Simulation summary

We ran PBEsol on monoclinic UAg2Tl2Se4 (010) (C2/m, no. 12) (6.3 Å thick layer) and found that its total magnetic moment per atom is 0.04 μ_B/atom.
When a neutral vacant Ga site in GaAgSe<sub>2</sub>O<sub>8</sub> (C2/m) (48-atom cell) is calculated with r2SCAN-L, the total spin moment per cell is 3 μ_B and the largest single-site spin moment (m<sub>max</sub>) is 0.408 μ_B.
We ran AM05 on Co<sub>3</sub>Ir<sub>5</sub>Ru<sub>4</sub> (P3m1) (remark: doubtful: it includes the strain energy of another functional's geometry) and found that its formation energy from the elements is 0.08 eV per atom.
We ran OFR2 on substitutional Cs on the Ba site in TaHfBa<sub>2</sub>O<sub>6</sub> (Fm-3m) (1 in 8) (remark: doubtful: it includes the strain energy of another functional's geometry) and found that its substitutional energy is 1.43 eV.
When substitutional Se on the Bi site in rhombohedral bismuth telluride (1 in 14) is calculated with PBEsol, the calculated largest eigenvalue gap in the neighborhood of the Fermi level is 0.547 eV and the calculated electronic gap between occupied and empty levels is 0.000 eV. When undoped Bi2Te3 (rhombohedral tetradymite, R-3m) is measured, the band gap is 0.15 eV (spectroscopy).
We ran r2SCAN+rVV10 on substitutional Zr on the Ta site (site 2 of 2) in MoWTa<sub>2</sub>O<sub>11</sub> (R3m) (1 in 4) and found that its total spin moment per cell is 0.998 μ_B and its largest single-site spin moment (m<sub>max</sub>) is 0.274 μ_B.
When the (100) face of Zr<sub>4</sub>N<sub>3</sub> (I4/mmm) (9.1 Å film) is calculated with LDA, the work function is 2.58 eV.
We ran r2SCAN on PbGe<sub>3</sub>O<sub>8</sub> (P2) (remark: doubtful) and found that its directionally averaged hole effective mass (harmonic mean) is 2.429 mₑ.
When InCu<sub>5</sub> (P-62m) is calculated with r2SCAN, the cell length a is 4.602 Å, the cell parameter along the c axis is 4.260 Å, the crystal density is 9.191 g/cm3, the mean NN distance is 2.581 Å and the shortest interatomic distance d<sub>min</sub> is 2.550 Å.
We ran r2SCAN on AlTi<sub>3</sub>O (Cmcm) and found that its crystal density is 4.509 g/cm3, its mean NN distance is 2.214 Å, its cell length a is 3.026 Å, its lattice constant b is 10.69 Å, its cell parameter along the c axis is 8.496 Å and its average distance d<sub>avg</sub> from Al to the 11 nearest atoms is 2.808 Å.
We ran r2SCAN+D3(BJ) on Ge<sub>2</sub>PtS<sub>2</sub>Te<sub>2</sub> (C2/m) and found that its mean atomic volume is 23.6 Å3/atom.
We ran PBEsol on the (010) face of MgGeN<sub>2</sub> (magnesium germanium nitride) (P2<sub>1</sub>/c) (9.8 Å film) and found that its surface energy σ is 1.50 J m⁻².
We ran r2SCAN on the (11-20) face of Zn<sub>2</sub>CdSe<sub>3</sub> (P3m1) (4.1 Å film) and found that its conduction band minimum below the vacuum level is 3.44 eV.
When a neutral vacant Pd site (site 3 of 3) in NiPd<sub>3</sub>Ge<sub>4</sub> (Pm) (32-atom cell) is calculated with LDA, the density of states N(E) averaged over approximately E<sub>F</sub> ± 0.4 eV is 0.321 states/eV per atom.
When ordered CoSi<sub>0.5</sub>Ge<sub>0.5</sub> (Cm) is calculated with PET-OMat-S (machine-learned potential), the mean atomic volume is 12.6 Å3/atom.
We ran HLE17 on substitutional Cl on the O site in Al<sub>2</sub>ScCNO (R-3m) (1 in 8) (remark: doubtful) and found that its total spin moment per cell is 0.174 μ_B and its largest single-site spin moment (m<sub>max</sub>) is 0.035 μ_B.
When a neutral Si vacancy in LaFe2Si (R3m) (32-atom cell) is calculated with r2SCAN, the average outward relaxation of the first-neighbor shell around the defect is -0.023 Å and the maximum atomic displacement in the host lattice is 0.127 Å.
When substitutional Hf on the Ti site in tialite (aluminum titanate) (1 in 6) is calculated with PBEsol (remark: doubtful: two programs disagree under PBEsol), the substitutional energy is -0.60 eV.
When Co<sub>2</sub>Sr<sub>3</sub>O<sub>4</sub>Cl<sub>2</sub> (I4/mmm) is calculated with HSE12s, the total magnetic moment per atom is 0.55 μ_B/atom.
When substitutional Br on the S site in ordered HfS<sub>0.5</sub>Se<sub>1.5</sub> (P2/m) (1 in 4) is calculated with r2SCAN+D3(BJ), the substitutional energy is 0.45 eV.
When substitutional Cl on the B site in Fe<sub>5</sub>HfB<sub>2</sub> (Immm) (12.5% Cl) is calculated with PBEsol+DMFT, the maximum long-time d-shell magnetic moment in the paramagnetic phase is 1.843 μ_B and the largest instantaneous d-shell magnetic moment is 2.339 μ_B.
When substitutional Ti on the Co site in L12 Pt<sub>3</sub>Co (25% Ti) is calculated with LDA, the density of states N(E) averaged over approximately E<sub>F</sub> ± 0.4 eV is 1.326 states/eV per atom, the electron spin polarization in an energy window around E<sub>F</sub> is -40.26 %, the total spin moment per cell is 8.183 μ_B and the largest single-site spin moment (m<sub>max</sub>) is 1.867 μ_B.
We ran r2SCAN0 on substitutional Ti on the Gd site in monoclinic gadolinium niobate (1 in 4) (remark: doubtful) and found that its calculated largest eigenvalue gap in the neighborhood of the Fermi level is 3.814 eV. Experiment gives undoped GdNbO4 (monoclinic fergusonite, C2/c) a band gap of 4.93 eV (powder, UV-vis diffuse reflectance).
When neutral Ti on the Mo site (site 2 of 2) in NbMo<sub>2</sub>TiSe<sub>8</sub> (Pmm2) (24-atom cell) is calculated with PBEsol, the density of states N(E) averaged over approximately E<sub>F</sub> ± 0.4 eV is 0.624 states/eV per atom.